Computed values

compound  space group  experiment  functional  remark  calculated E_g (with SOC) [eV]
Sc3Rh2Pt  #123  -  DFT-r2SCAN  -  0.00
MnPdAu2  #123  -  DFT-r2SCAN  -  0.00
PbTaS2  P63/mmc  band gap 0 eV (a metal, no gap)  DFT-HSE06  -  0.00
Ce6PaS12  R-3  -  r2SCAN+rVV10  -  0.00
TmCuSn  P63/mmc  -  DFT-r2SCAN  4f levels left out  0.00
HfMnCu4  #216  -  DFT-r2SCAN  -  0.00
Ta3As  #82  -  DFT-r2SCAN  -  0.00
Sr2GaSbAs  P21/m  -  DFT-HSE06  -  0.00
Na3GaSn3S8  R-3m  -  DFT-HSE06  -  0.00
ordered HgSe0.8S0.2  #160  -  DFT-HSE06  -  0.00
La2NpHfN4  P2/m  -  DFT-r2SCAN  -  0.00
YPtAsO  P4/nmm  -  DFT-HSE06  -  0.00
Li4Y3PuSe8  R-3m  -  DFT-r2SCAN  -  0.82
Hf3Ir2Zn  #123  -  DFT-r2SCAN  -  0.00
La2RuIrP2O2  P-4m2  -  DFT-r2SCAN  -  0.00
Ba2AuBi  #123  -  DFT-HSE06  -  0.00